DFT results

Task: estimate the r2SCAN result for ZrSn2O6 (P-31m) (remark: doubtful).
Answer: reciprocal of the direction-averaged inverse hole effective mass 1.367 m_e

Task: estimate the HSE06 result for weberite-type Gd3NbO7 (No. 20).
Answer: magnetic moment per atom 1.91 μB per atom

Task: estimate the HSE06+D3(BJ) result for C7H11NO5 (No. 2) ([010] axis strained uniaxially by -2%) (remark: doubtful).
Answer: reciprocal of the direction-averaged inverse hole effective mass 6.342 m_e

Q: What does WC give for Te (No. 221) (1.5 GPa)?
A: The atomic volume is 30.6 Å³/atom.
When Te (P3121) at ambient pressure is measured, the volume is 33.99 Å³/atom (diffraction).

Task: estimate the HSE06 result for Ba3FeNb2O9 (No. 164) (remark: doubtful: it includes the strain energy of another functional's geometry).
Answer: E_form -2.85 eV per atom

Task: estimate the HSE06 result for ordered CoGa0.8Al0.2 (No. 123).
Answer: E_form -0.14 eV per atom

Q: What does BLYP give for ordered Mg0.25Hg0.75Se0.75Te0.25 (No. 38)?
A: The atomic volume is 33.3 Å³/atom.

Task: estimate the mBEEF result for MgCd2Sc6In3 (No. 12).
Answer: atomic volume 22.3 Å³/atom

Q: What does MACE-MPA-0 (machine-learned potential) give for Mg2LaNi9 (R-3m)?
A: The atomic volume is 13.7 Å³/atom.

Q: What does PET-OMat-S (machine-learned potential) give for MnFeCoNi5 (P4/mmm) (remark: without LO-TO splitting)?
A: The maximum zone-center phonon frequency (no LO-TO splitting) is 284 1/cm.

Task: estimate the HSE06 result for Mg3S2Te (No. 164) ([11-20] axis strained uniaxially by -1%).
Answer: atomic volume 20.1 Å³/atom

Q: What does r2SCAN give for Ge2Sn9C5 (No. 160)?
A: The E_form is 0.83 eV per atom.